Computed values

Ti<sub>4</sub>Ga<sub>2</sub>CN (P-3m1); LAK (remark: doubtful: it includes the strain energy of another functional's geometry); formation energy per atom -1.0 eV per atom
Pt<sub>5</sub>Ag (Cmmm); SCAN+rVV10 (remark: doubtful: it includes the strain energy of another functional's geometry); formation energy per atom 0.0 eV per atom
BaSn<sub>2</sub>Ge<sub>2</sub> (I4/mmm); mBEEF; formation energy per atom -0.3 eV per atom
strontium scandate (Cmcm); DFT (r2SCAN); formation energy per atom -3.6 eV per atom
SnTi2Te6 (C2/m); rVV10; formation energy per atom -0.4 eV per atom
germanium disulphide (P2<sub>1</sub>); hybrid DFT (HSE06); formation energy per atom -0.3 eV per atom; vs experimental value: GeS2 (P21/c): formation enthalpy = -125 kJ/mol (at 298 K, by fluorine bomb calorimetry)
Cs<sub>2</sub>KMoBr<sub>6</sub> (Fm-3m); DFT (PBEsol); formation energy per atom -1.4 eV per atom
PdPb2 (I4/mcm); r²SCAN+SOC; formation energy per atom -0.2 eV per atom